First-principles data

ordered Hg0.5Zn0.5Se in I-42d, silver dopant on a zinc site, 1 in 8 | r2SCAN | a-axis length: 5.928 Å | cell length c: 11.87 Å | doped-site bond distance d_avg, averaged over the 4 nearest neighbours: 2.586 Å | change in cell volume per atom: 0.837 %
eta-Fe5Si3 | r2SCAN | a-axis length: 6.713 Å | cell length c: 4.661 Å [experimental value: a = 6.75 Å (Mn5Si3 type, high-temperature phase)]
CaAu4Cd2 in I4/mmm | r2SCAN | a-axis length: 7.152 Å | cell length c: 5.557 Å | volumetric mass density: 12.30 g/cm3 | average nearest-neighbour interatomic distance: 2.841 Å | smallest interatomic separation: 2.779 Å [experimental value: a = 7.107, c = 5.502 Å (single crystal, single-crystal X-ray diffraction)]
SrLa2RuO6 in R-3 | HSE06 | a-axis length: 6.094 Å | cell length c: 13.73 Å
NbRh3 in Pm-3m, palladium dopant on a rhodium site, 16.7% Pd | r2SCAN | a-axis length: 3.881 Å | doped-site bond distance d_avg, averaged over the 12 nearest neighbours: 2.744 Å | change in cell volume per atom: 0.898 %
ordered SnS1.5Se0.5 in P3m1, chlorine dopant on a sulfur site (site 4 of 6), 1 in 18 | r2SCAN+D3(BJ) | a-axis length: 3.715 Å | cell length c: 24.00 Å | doped-site bond distance d_avg, averaged over the 3 nearest neighbours: 2.766 Å | change in cell volume per atom: 0.410 %
In4AlPAs4 in I-4m2, zinc dopant on an indium site (next to 2 As and 2 P), 1 in 12 | r2SCAN | a-axis length: 4.189 Å | cell length c: 29.93 Å | doped-site bond distance d_avg, averaged over the 4 nearest neighbours: 2.435 Å | change in cell volume per atom: -1.666 %
K2MgC2O6 in R-3m | r2SCAN | a-axis length: 5.153 Å | cell length c: 17.18 Å [experimental value: a = 5.154, c = 17.288 Å (single crystal, synchrotron single-crystal XRD)]